DFT results

SCAN predicts that CsRbY2Se4 (space group P-6m2) has a calculated largest spacing between adjacent energy levels near the Fermi level of 2.340 eV and a calculated gap between the highest occupied and lowest unoccupied levels of 2.340 eV.

DD-r2SCANH gives strontium on the magnesium site in rhombohedral MgVI4 (space group R-3m) (1 in every 4 substituted) a calculated largest spacing between adjacent energy levels near the Fermi level of 4.397 eV, a calculated gap between the highest occupied and lowest unoccupied levels of 4.397 eV, a net magnetic moment of the simulation cell (spin only) of 12 μB and a largest local magnetic moment (spin contribution) of 2.716 μB.

HSE12 predicts that rhombohedral Rb4PbBr6 (space group R-3c) has a calculated largest spacing between adjacent energy levels near the Fermi level of 5.172 eV and a calculated gap between the highest occupied and lowest unoccupied levels of 5.172 eV.

CAM-B3LYP gives orthorhombic In2Ga4AlSb7 (space group Imm2) a calculated largest spacing between adjacent energy levels near the Fermi level of 2.735 eV and a calculated gap between the highest occupied and lowest unoccupied levels of 2.735 eV.

DFT-LDA predicts that InGa3Al2N6 (space group P31m) has a calculated largest spacing between adjacent energy levels near the Fermi level of 2.146 eV and a calculated gap between the highest occupied and lowest unoccupied levels of 2.146 eV.

LMBJ gives bismuth on the tellurium site in tetragonal Cd2SeTe (space group I-42d) (1 in every 8 substituted) (remark: doubtful) a calculated largest spacing between adjacent energy levels near the Fermi level of 1.020 eV.

GW (G0W0@r2SCAN) predicts that a neutral calcium vacancy in orthorhombic CaZrF6 (space group Cmme) (32-atom host supercell) has a calculated largest spacing between adjacent energy levels near the Fermi level of 5.302 eV and a calculated gap between the highest occupied and lowest unoccupied levels of 4.471 eV.

HSE06 hybrid DFT predicts that In substituting for Pb in α-PbO2 (space group Pbcn) (1 in 8) has a calculated largest spacing between adjacent energy levels near the Fermi level of 0.480 eV, a calculated gap between the highest occupied and lowest unoccupied levels of 0.480 eV, a net magnetic moment of the simulation cell (spin only) of 1 μB and a largest local magnetic moment (spin contribution) of 0.443 μB. In experiments on undoped PbO2 (β, P42/mnm), the optical gap is 1.7 eV.

HISS predicts that arsenic on the sulfur site (site 2 of 7) in monoclinic Ag4CdGe2S7 (space group Cc) (1 in every 14 substituted) has a calculated largest spacing between adjacent energy levels near the Fermi level of 1.131 eV, a calculated gap between the highest occupied and lowest unoccupied levels of 1.131 eV, a net magnetic moment of the simulation cell (spin only) of 1 μB and a largest local magnetic moment (spin contribution) of 0.335 μB.

PBE0 gives arsenic on the sulfur site (site 1 of 2) in hexagonal ZrS2 (space group P63mc) (1 in every 16 substituted) (remark: doubtful: the k-mesh, or the interpolation on it, may be too coarse) a calculated largest spacing between adjacent energy levels near the Fermi level of 1.181 eV, a net magnetic moment of the simulation cell (spin only) of 0.000 μB and a largest local magnetic moment (spin contribution) of 0.000 μB. As measured, undoped ZrS2 (P-3m1) has a band gap of 1.82 eV.

HSE06 hybrid DFT predicts that cubic KSrRhH6 (space group F-43m) has a calculated largest spacing between adjacent energy levels near the Fermi level of 4.378 eV and a calculated gap between the highest occupied and lowest unoccupied levels of 4.378 eV.

WC predicts that thallium on the silicon site (site 3 of 3) in orthorhombic BaSi2 (1 in every 16 substituted) (remark: doubtful: the moment doesn't fit the electron count, so bands are partly filled on this k-mesh) has a calculated largest spacing between adjacent energy levels near the Fermi level of 0.275 eV and a calculated gap between the highest occupied and lowest unoccupied levels of 0.000 eV. When undoped BaSi2 (Pnma) is measured, the band gap is 1.24 eV (diffuse reflectance).

GGA-PBEsol gives a neutral cadmium-on-sulfur antisite in monoclinic CdHg2STe2 (space group C2) (24-atom host supercell) a calculated largest spacing between adjacent energy levels near the Fermi level of 0.297 eV and a calculated gap between the highest occupied and lowest unoccupied levels of 0.297 eV.

r2SCAN meta-GGA predicts that Ga substituting for Pb in tetragonal PbTiO3 (space group P4mm) (16.7% Ga) has a calculated largest spacing between adjacent energy levels near the Fermi level of 1.093 eV and a calculated gap between the highest occupied and lowest unoccupied levels of 0.940 eV.

LMBJ predicts that indium on the aluminum site (site 1 of 3) in monoclinic Ga3Al3P4Sb2 (space group Cm) (1 in every 9 substituted) has a calculated largest spacing between adjacent energy levels near the Fermi level of 1.419 eV and a calculated gap between the highest occupied and lowest unoccupied levels of 1.419 eV.

HSE06 hybrid DFT gives a neutral oxygen interstitial in tetragonal NaGaGeO4 (space group I-4) (35-atom host supercell) a calculated largest spacing between adjacent energy levels near the Fermi level of 4.452 eV and a calculated gap between the highest occupied and lowest unoccupied levels of 4.452 eV.